| Crystal | Symmetry | Case | Functional | Result | measured |
|---|---|---|---|---|---|
| Ca2N (dicalcium nitride) | R-3m | - | PBEsol | cell length a 3.557 Å; cell parameter along the c axis 19.05 Å; crystallographic density Dx 2.247 g/cm^3; mean NN distance 2.401 Å; smallest interatomic separation 2.401 Å | a = 3.627, c = 18.972 Å (298 K, diffraction) |
| θ-Al2Cu | I4/mcm | point defect Pt(Cu), 25% Pt substitution | r2SCAN | cell length a 6.039 Å; cell parameter along the c axis 4.871 Å; ⟨d⟩ from the doped site to its 10 NNs 2.573 Å; change in average atomic volume 2.983 % | - |